Calculated properties

compound & space group & case & theory & remark & result & experiment \\
\hline
cubic zirconium nitride & - & - & DFT-LDA & - & B$_0$ 284 GPa & bulk modulus = 249 GPa (cubic rocksalt) \\
Si$_5$Ge$_3$ & #215 & at 2 GPa & GW (G₀W₀@PBE) & - & computed electronic band gap 0.87 eV & - \\
rhombohedral Sb2Se3 & R-3m & - & DFT-LDA & - & B$_0$ 48 GPa & Sb2Se3 (Pnma): bulk modulus = 32.7 GPa (powder, pressure-volume equation of state) \\
Ni$_2$Co$_2$GeSi$_3$ & #6 & - & SevenNet-l3i5 (machine-learned potential) & without LO-TO splitting & highest Γ-point phonon frequency 387 1/cm & - \\